We ran PBEsol on a (010)-oriented surface of ordered Mg0.5Zn0.5O (C2/m) (6.0 Å film) and found that its calculated minimum direct band gap is 1.002 eV. Experiment gives Mg0.5Zn0.5O (alloy, P63mc) a band gap of 4.5 eV (film).

When S substituting for Cl in Mg2PCl (R3m) (1 in 7) is calculated with PBE+D3 (remark: doubtful: it includes the strain energy of another functional's geometry), the substitution energy E_sub is 0.16 eV.

We ran PET-MAD-S 1.6+D3(BJ) (machine-learned potential) on a sheet of MoSeTe (Pmn21) (2 layers) and found that its cleavage energy is 0.36 J m⁻².

We ran PBE on a (11-20)-oriented surface of ordered Sr0.5Ca0.5CuSb (P-3m1) (4.5 Å film) and found that its ionisation energy is 3.97 eV.

When Cs4SnPbCl12 (P4/mmm) is calculated with PBEsol, the formation enthalpy is -1.52 eV/atom.

We ran PBE on VMnN (I41md) (remark: doubtful) and found that its a-axis length is 3.977 Å, its c-axis length is 7.762 Å, its density ρ is 6.488 g/cm3, its mean nearest-neighbor separation is 1.929 Å and its shortest interatomic contact is 1.917 Å.

When the (110) surface of Heusler VMn2Al (Fm-3m) (6.1 Å film) is calculated with PBEsol (remark: doubtful), the work function is 4.93 eV.

We ran optB88-vdW on the (11-20) surface of InAlAsSb (R3m) (4.3 Å film) and found that its calculated band-gap energy is 1.57 eV.

We ran non-SCC DFTB+LJ (tight binding) on a sheet of BN (Fmm2) (3 layers) and found that its hole effective mass mh* harmonically averaged over directions is 0.652 m0.

We ran MACE-MPA-0 (machine-learned potential) on a (100)-oriented surface of HfSiO (P4/nmm) (6.5 Å film) and found that its surface formation energy is 1.11 J m⁻².

We ran PET-OMat-S (machine-learned potential) on Mn2Co3Ni3 (P-4m2) and found that its B0 is 131 GPa.

We ran PBE+D3 on a neutral Ga-site vacancy (VGa) (site 3 of 4) in a sheet of In2Ga4SeS5 (36-atom cell) and found that its calculated maximum gap around the Fermi energy is 1.190 eV and its calculated occupied-unoccupied gap is 0.000 eV.